With GFN1-xTB (tight binding), we obtain for SnSi<sub>2</sub> (tin silicide) [I-4m2] (+0.8% equibiaxial strain in (110)) (remark: without LO-TO splitting) a highest-frequency Γ mode without LO–TO splitting of 436 cm⁻¹.
With DFT (LDA), we obtain for cubic perovskite CsSrF<sub>3</sub> (remark: without LO-TO splitting) a highest-frequency Γ mode without LO–TO splitting of 391 cm⁻¹.
Calculations on RuNiSi2 [P4/mmm] (at 3 GPa) with DFT (r2SCAN) (remark: without LO-TO splitting) yield a highest-frequency Γ mode without LO–TO splitting of 464 cm⁻¹.
Measurements on unstrained IrO2 (rutile, P42/mnm) find a highest zone-centre phonon of 752 cm⁻¹ (Raman scattering). With DFT (PBEsol), we obtain for IrO<sub>2</sub> (iridium oxide) [P4<sub>2</sub>/mnm] (uniaxially strained by -1% along [110]) (remark: without LO-TO splitting) a highest-frequency Γ mode without LO–TO splitting of 774 cm⁻¹.
Calculations on Ti12In2TlSn [P-6m2] with MACE-MPA-0 (machine-learned potential) (remark: without LO-TO splitting) yield a highest-frequency Γ mode without LO–TO splitting of 190 cm⁻¹.
With optB88-vdW, we obtain for cubic KPbCl<sub>3</sub> (remark: without LO-TO splitting) a highest-frequency Γ mode without LO–TO splitting of 176 cm⁻¹.
Calculations on a sheet of Ge2CO2 (+1.5% biaxial strain in its plane) with PET-MAD-S 1.6 (machine-learned potential) (remark: without LO-TO splitting) yield a highest-frequency Γ mode without LO–TO splitting of 816 cm⁻¹.
Calculations on Sr₂SnRuO₆ [I4/m, tetragonal] with SevenNet-l3i5 (machine-learned potential) (remark: without LO-TO splitting) yield a highest-frequency Γ mode without LO–TO splitting of 705 cm⁻¹.